DFT results

Compound	Symmetry	System	Functional	Volume per atom [Å³ per atom]	experiment
trigonal ordered MoS<sub>1.5</sub>Se<sub>0.5</sub>	P3m1, No. 156	-	PBE+D3(BJ)	17.8	-
rhombohedral ordered InGa<sub>0.5</sub>Al<sub>0.5</sub>S<sub>3</sub>	R3, No. 146	-	DFT-PBEsol	19.7	-
Cd2HgSeTe2	I-4m2	-	Stillinger-Weber (force field)	31.7	-
2H-CSi	-	-	MEAM (force field)	10.3	volume 10.34 Å³/atom (diffraction)
cubic CaTiO3	Pm-3m	at 2.5 GPa	DFT-PBEsol	11.2	CaTiO3 (Pnma) at ambient pressure: volume 11.17 Å³/atom (diffraction)
MgGeN2	P3m1	-	rev-vdW-DF2	12.1	-
HfV2H4	I41/a	-1% biaxial strain in the (001) plane	DFT-r2SCAN	8.0	-
Fe3CoPdCu	Amm2	-	DFT-PBE	12.4	-
monoclinic Ga<sub>3</sub>In<sub>3</sub>S<sub>2</sub>Se<sub>4</sub>	Cm, No. 8	-	SevenNet-0+D3(BJ) (machine-learned potential)	26.4	-
Ge3Ga2Te6	R3m	+2% biaxial strain in the (0001) plane	rev-vdW-DF2	27.8	-
δ-MoN	P6<sub>3</sub>mc, No. 186	-	DFT-r2SCAN	10.0	volume 10.01 Å³/atom (diffraction)
Rb2Pd3Te4	Fddd	+3% uniaxial strain along [100]	DFT-PBE	33.5	-